First-principles data

Within r2SCAN+D3(BJ)-ATM, SiSn (#225) is found to have a K_0 of 76 GPa.

Within DFT-PBEsol, BaPbZr2O6 (#38) (under biaxial strain of +3% in the (001) plane) is found to have an E_strained − E_unstrained of 21.83 meV atom⁻¹ and a direction-averaged in-plane stress σ_ip (positive for tension) of 7.907 GPa.

Ni3Pd (Pmm2) was studied in DFT (r2SCAN), where its net magnetization equals 0.6 μB per atom. Experiment gives Ni0.75Pd0.25 (alloy, Fm-3m) a saturation moment per atom of 0.59 μB.

Ru3Co (Imm2) (-1.5% uniaxial strain along [010]) was studied in PET-OMat-S (machine-learned potential), where its E_strained − E_unstrained equals 4.077 meV atom⁻¹ and its tension-positive uniaxial stress equals -6.641 GPa.